Simulation summary

Compound & Symmetry & Method & Rigidity modulus [GPa] & Young's modulus [GPa] & Transverse contraction ratio & Crystallographic density D$_{x}$ [g cm⁻³] & Hydrostatic bulk modulus [GPa] & Universal anisotropy index A^U & observed \\
\hline
C7H6ClN5Zn & Cc & r2SCAN+rVV10 & 5.7 & 15.4 & 0.35 & 1.89 & 16.0 & 3.1 & - \\
Hf$_{3}$Si & Pm$\bar{3}$n & r2SCAN & 58.5 & 151 & 0.29 & 12.1 & 123 & 0.70 & - \\
LaZrZn$_{2}$ & P4/mmm & r2SCAN & 32.7 & 85.6 & 0.31 & 6.83 & 74.4 & 1.1 & - \\
La$_{3}$PtNTe & P2$_{1}$/m & r2SCAN+rVV10 & 19.9 & 51.8 & 0.30 & 6.84 & 43.0 & 0.27 & - \\
GeB2O3F2 & P31m & r2SCAN+rVV10 & 59.8 & 142 & 0.19 & 3.89 & 56.5 & 2.4 & - \\
Sr2RuIrSi2 & P-4m2 & r2SCAN & 34.2 & 79.3 & 0.16 & 5.87 & 22.8 & 4.7 & - \\
V$_{4}$MnIr$_{5}$ & P4/mmm & r2SCAN & 123 & 320 & 0.30 & 14.8 & 265 & 0.57 & - \\
TiPt$_{3}$Al & C2/c & r2SCAN & 69.9 & 190 & 0.36 & 14.6 & 219 & 1.2 & - \\
Sr$_{7}$Zr(BO$_{3}$)$_{6}$ & R$\bar{3}$ & r2SCAN & 38.2 & 88.8 & 0.16 & 4.11 & 43.7 & 0.28 & - \\
RbLuSe$_{2}$ & R$\bar{3}$m & r2SCAN+rVV10 & 27.8 & 68.8 & 0.24 & 6.02 & 43.7 & 0.68 & - \\
YbCdGe & P$\bar{6}$2m & r2SCAN & 40.5 & 99.9 & 0.23 & 8.91 & 62.6 & 0.06 & - \\
AlB & R3m & r2SCAN & 82.3 & 206 & 0.25 & 2.83 & 136 & 3.0 & - \\
La$_{3}$MnFeS$_{7}$ & P6$_{3}$ & r2SCAN & 29.2 & 75.4 & 0.29 & 4.55 & 59.3 & 0.52 & - \\
Cu(NO$_{3}$)$_{2}$·6H$_{2}$O & P$\bar{1}$ & r2SCAN+rVV10 & 11.2 & 29.5 & 0.31 & 2.22 & 22.9 & 2.1 & density 2.074 g/cm³ \\
AgBO$_{2}$ & C2/c & r2SCAN+rVV10 & 26.3 & 72.3 & 0.37 & 5.24 & 79.4 & 16 & - \\
MgGa$_{2}$ & P6/mmm & r2SCAN & 13.6 & 37.8 & 0.39 & 5.02 & 58.9 & 0.55 & - \\
SrCu$_{2}$Al$_{3}$ & P6/mmm & r2SCAN & 61.8 & 149 & 0.20 & 4.57 & 82.7 & 0.07 & - \\
Ba$_{6}$RhO$_{2}$ & C2/m & r2SCAN+rVV10 & 6.2 & 15.7 & 0.26 & 4.11 & 9.3 & 2.8 & - \\
Ho$_{3}$Ir$_{3}$Ga$_{8}$ & Immm & r2SCAN & 60.6 & 154 & 0.27 & 10.9 & 112 & 0.19 & - \\
Heusler Ru$_{2}$HfSn & - & r2SCAN & 122 & 309 & 0.26 & 12.6 & 218 & 0.00 & - \\
CaNi$_{4}$In$_{6}$ & I$\bar{4}$2m & r2SCAN & 47.5 & 121 & 0.28 & 7.57 & 90.4 & 0.28 & - \\
C$_{22}$H$_{32}$N$_{2}$O$_{5}$ & P1 & r2SCAN+rVV10 & 4.1 & 10.9 & 0.32 & 1.29 & 9.4 & 4.1 & - \\
Fe$_{2}$AlSi & P4/mmm & r2SCAN & 146 & 364 & 0.25 & 6.47 & 238 & 0.13 & - \\
SnVF$_{4}$ & C2/c & r2SCAN+U & 21.5 & 57.5 & 0.34 & 4.65 & 57.7 & 0.43 & - \\
PdAu$_{2}$Zn & P4/mmm & r2SCAN & 51.4 & 139 & 0.35 & 14.9 & 158 & 0.47 & - \\
HfB$_{12}$ & Fm$\bar{3}$m & r2SCAN & 212 & 493 & 0.16 & 5.11 & 242 & 0.39 & - \\
Ti2Ni2InSb & I-42d & r2SCAN & 73.0 & 185 & 0.27 & 7.26 & 134 & 0.02 & - \\
Ca2YW2O8(AsO4) & I41/a & r2SCAN & 42.9 & 114 & 0.33 & 5.94 & 110 & 0.80 & density 5.95 g/cm³ (paraniite-(Y), single crystal, calculated from X-ray cell) \\
V6CrRu5 & Immm & r2SCAN & 112 & 289 & 0.29 & 9.00 & 225 & 0.02 & - \\
La2Zn3In3 & Pmmm & r2SCAN & 29.4 & 74.6 & 0.27 & 6.92 & 54.0 & 0.57 & - \\
FePd$_{5}$ & R32 & r2SCAN & 52.9 & 145 & 0.37 & 11.1 & 185 & 0.28 & - \\
CrNbO$_{4}$ & I4$_{1}$md & r2SCAN+U & 107 & 277 & 0.29 & 5.30 & 222 & 1.6 & CrNbO4 (alloy, P42/mnm): bulk modulus 180 GPa; CrNbO4 (alloy, P42/mnm): shear modulus 100 GPa, Young's modulus 253 GPa \\